BaSn$_2$S$_5$ (space group Pccn, no. 56) by HSE → atomic volume 26.1 Å^3/atom; vs measured: volume 25.21 Å³/atom (293 K, diffraction)
double perovskite Cs₂TlAgBr₆ by HSEsol → atomic volume 33.4 Å^3/atom